Calculated properties

Within PBEsol, Nb2Ni (Fmmm) is found to have a lowest zone-center optical phonon frequency (negative if imaginary) of 127.0 cm⁻¹.
ordered Sr0.5Ca0.5NbO3 (Pmn2_1) was studied in BEEF-vdW, where its average DOS within approximately ±0.4 eV of the Fermi level equals 0.313 states/eV per atom.
C12H16CdN2S8 (C2/m) (-1.6% biaxial strain in the (010) plane) was studied in r2SCAN+D3(BJ), where its strain-induced change in total energy equals 0.682 meV atom⁻¹ and its average in-plane normal stress (+ tensile, − compressive) equals -0.462 GPa.
NiAs-type PtSn (P63/mmc) was studied in MS2, where its average DOS within approximately ±0.2 eV of the Fermi level equals 0.364 states/eV per atom and its Fermi-surface average of vF equals 9.771 10⁵ m/s.
ordered Sr1.5Ca2.5NiS6 (R32) was studied in vdW-DF3-opt2, where its orientationally averaged effective hole mass (harmonic average) equals 0.670 mₑ.
Within r2SCAN+D3(BJ), Ge2SnSSe5 (Cm) (remark: doubtful) is found to have an orientationally averaged effective hole mass (harmonic average) of 0.409 mₑ.
CsNa2PO4 (I-42m) was studied in r2SCAN, where its mean atomic volume equals 15.7 A^3/atom.
Experiment gives C26H8Br2F14N2O4 (P-1) a volume of 11.57 Å³/atom (100 K, diffraction). C26H8Br2F14N2O4 (P-1) was studied in LDA, where its mean atomic volume equals 10.5 A^3/atom.
Within r2SCAN+SOC, TaO2 (I41/a) (+3% shear strain between [110] and [001]) is found to have an orientationally averaged effective hole mass (harmonic average) of 2.555 mₑ, a strain-induced change in total energy of 3.382 meV atom⁻¹ and a shear component of the stress tensor of 3.087 GPa.
Within PET-MAD-S 1.6 (machine-learned potential), ordered BeHg0.5Zn0.5Te0.5Se1.5 (Cm) (-0.8% biaxial strain in the (001) plane) is found to have a strain-induced change in total energy of 1.020 meV atom⁻¹ and an average in-plane normal stress (+ tensile, − compressive) of -0.871 GPa.
Within optB86b-vdW, C11H12FIN4O3 (P1) is found to have a calculated VBM–CBM gap of 2.87 eV.
Fe6GaSi (P-6m2) was studied in PBEsol, where its average DOS within approximately ±0.2 eV of the Fermi level equals 0.827 states/eV per atom, its degree of spin polarisation around EF equals -7.47 %, its maximum spin magnetic moment on a single atom equals 2.062 μ_B, its spin-orbit-induced magnetic anisotropy energy (positive for an easy axis) equals -0.005 meV atom⁻¹, its magnetocrystalline anisotropy energy per unit volume (positive values favor an easy axis) equals -0.072 MJ/m³ and its orbital part of the moment on the most strongly magnetic element equals 0.051 μ_B.